DFT results

TiCl [C2/m] by r²SCAN+U+rVV10 → largest atomic moment 1.08 μB, magnetisation 0.00 T, size of the spin polarisation at Fermi level 0.0 %
KYbO2 [P63/mmc] by the Hubbard-I limit (on PBEsol, with multiplets scaled to measurement) → f ion's valence in the Hubbard-I limit 3, energy to bring an electron from the filled bands into the f shell, in the Hubbard-I limit 4.2 eV
NaCuNb2S4 [P6_3mc] by DFT (r2SCAN) → formation energy -1.19 eV/atom
RbNaPdH2 [P4/nmm] by hybrid DFT (HSE06) → calculated least direct gap 1.65 eV
RbNaTiO3 [Cmcm] by DFT (r2SCAN) → volume 14.9 Å³/atom
LiTi2V2O6 [C2] by DFT (r2SCAN) → volume 9.7 Å³/atom
Ca3UN4 [I4/mmm] by DFT (r2SCAN) → shear modulus 80 GPa, Young's modulus 199 GPa
KRhSn [P213] by DFT (r2SCAN) → density 4.90 g/cm³, cohesive energy 3.28 eV/atom, states at Fermi level 0.384 per eV per atom
TlBaSnSbTe5 [Cmc2_1] by r²SCAN+rVV10 → shear modulus 12.3 GPa, Young's modulus 31.9 GPa
Pr4Lu2O9 [C2/m] by DFT (r2SCAN) (remark: 4f moments left out) → magnetic moment 0.00 μB/atom
MgPo [P63mc] by HSEsol → calculated band gap 1.82 eV
MnZrO3 [R3c] by r²SCAN+U+rVV10 → largest atomic moment 4.15 μB, magnetisation 0.00 T, lead of parallel spins over the best other order -29 meV per magnetic atom